First-principles data

Calculations on BaCd2P2 (barium cadmium phosphide) (P-3m1, #164) with TPSS yield a theoretical smallest direct gap of 0.834 eV. When BaCd2P2 (P-3m1) is measured, the band gap is 1.46 eV (powder, photoluminescence).

Calculations on TiGeO4 (Cmmm, #65) with r2SCAN meta-GGA yield a theoretical smallest direct gap of 1.689 eV.

With MVS, we obtain for 2H-CuYO2 (P63/mmc, #194) ((10-10) in-plane biaxial strain of +2.4%) a theoretical smallest direct gap of 2.860 eV.

Calculations on W3S2Se2Te2 (P3m1, #156) (at a pressure of 1 GPa) with evGW@r²SCAN (remark: doubtful: the step to a band edge, which was taken from another method's bands, may not hold here) yield a theoretical smallest direct gap of 2.141 eV.

With r2SCAN meta-GGA, we obtain for CdHg3Zn4Se8 (P3m1) (-1.6% biaxial strain in the (10-10) plane) a theoretical smallest direct gap of 0.220 eV.

With rev-vdW-DF2, we obtain for Al2SeSCl2 (Pm, #6) a theoretical smallest direct gap of 3.442 eV.

With HSE06 hybrid DFT, we obtain for Li5PSe (P4/mmm, #123) (at the lattice parameters of Li5PS) a theoretical smallest direct gap of 2.841 eV and a hole mass (harmonic mean over directions) of 0.432 m_e.

Calculations on AuGaS2 (gold gallium sulfide) (I-42d, #122) with HSE06 hybrid DFT yield a theoretical smallest direct gap of 1.088 eV and a median energy of the optical transitions of 6.262 eV.

With HSE06 hybrid DFT, we obtain for CdHfF6 (cadmium hafnium fluoride) (R-3, #148) a theoretical smallest direct gap of 8.463 eV.

With r²SCAN0, we obtain for CuInTe2 (I-42d) (-2% biaxial strain in the (001) plane) a theoretical smallest direct gap of 1.825 eV. Measurements on unstrained CuInTe2 (I-42d) find a band gap of 0.96 eV (approximate).

With HSE06 hybrid DFT, we obtain for Ti5Pt4NiGe5 (R3m) (at 6 GPa) a theoretical smallest direct gap of 1.726 eV.

With WC, we obtain for NaLiWO4 (sodium lithium tungsten oxide) (I-4, #82) a theoretical smallest direct gap of 5.238 eV.

Calculations on CH4N2Se (P4/nmm) (at 0.5 GPa) with HSE06+D3 yield a theoretical smallest direct gap of 4.783 eV and a hole mass (harmonic mean over directions) of 1.619 m_e.

With HSE06 hybrid DFT, we obtain for CsTlIn2Cl4 (P2/m) (on the lattice of RbTlIn2Cl4) a theoretical smallest direct gap of 2.806 eV.

With r2SCAN meta-GGA, we obtain for Ca4MgCdP2As2 (Cm) (+1% biaxial strain in the (001) plane) a theoretical smallest direct gap of 1.792 eV.

Calculations on BeTe (F-43m) with PBEsol+D3(BJ) yield a theoretical smallest direct gap of 3.655 eV. Measurements on it find a smallest direct gap of 4.1 eV (298 K).

Calculations on Sc4In3N7 (scandium indium nitride) (I4/mmm, #139) (I4/mmm-ordered, unlike-pair fraction 19%) with HSE06 hybrid DFT yield a theoretical smallest direct gap of 1.291 eV and an energy relative to the I4mm order of -13.37 meV/atom.

With M05-2X, we obtain for SnBa2TeS6 (Pmn21, #31) a theoretical smallest direct gap of 3.474 eV.

Calculations on Bi3InS6 (R3m) (at 0.5 GPa) with HSE06+D3 yield a theoretical smallest direct gap of 1.510 eV.

Calculations on HfIn2Br5I (I4mm, #107) with SCAN yield a theoretical smallest direct gap of 2.994 eV.

Calculations on 1T-tin diselenide (P-3m1, #164) (+1.5% (10-10) biaxial strain, out-of-plane dimension fixed) with HSE06+D3 yield a theoretical smallest direct gap of 1.911 eV, a hole mass (harmonic mean over directions) of 0.435 m_e, an energy relative to the unstrained cell of 3.156 meV/atom and a mean in-plane stress, positive in tension of 0.913 GPa. In the lab, unstrained SnSe2 (CdI2 type (C6), P-3m1) shows a smallest direct gap of 1.62 eV (direct transition, optical absorption).

With HISS, we obtain for Nb2Se5 (niobium selenide) (Pmmn, #59) a theoretical smallest direct gap of 1.511 eV.

With r2SCAN meta-GGA, we obtain for Mg3TeSe2 (Immm, #71) ((010) in-plane biaxial strain of -2%) a theoretical smallest direct gap of 1.518 eV.

With HSE06+D3, we obtain for PS2 (C2/m, #12) a theoretical smallest direct gap of 2.159 eV.

With HSE06 hybrid DFT, we obtain for Sn3Pb3S2Te4 (Pm) (-1% uniaxial strain along [100]) a theoretical smallest direct gap of 0.331 eV.

Calculations on Ba3W2O9 (barium tungsten oxide) (R-3m, #166) (at a pressure of 6 GPa) with GGA-PBEsol yield a theoretical smallest direct gap of 2.836 eV.

With HSE06 hybrid DFT, we obtain for Cs3Na6SbAs2O12 (I222) a theoretical smallest direct gap of 4.628 eV.

Calculations on PdTeO3 (P21/m) (+1% biaxial strain in the (001) plane) with HSE06 hybrid DFT yield a theoretical smallest direct gap of 2.528 eV and a median energy of the optical transitions of 7.117 eV.

Calculations on Ga2Al2PAs3 (P3m1) with WC yield a theoretical smallest direct gap of 1.044 eV.

With HSE06 hybrid DFT, we obtain for La3NbO7 (Pnma) a theoretical smallest direct gap of 4.484 eV.

With PBE0, we obtain for C4H6N2O4 (P-1) (at 3 GPa) a theoretical smallest direct gap of 5.467 eV.

With DFT-LDA, we obtain for HfH2Se2 (C2/m) a theoretical smallest direct gap of 1.356 eV.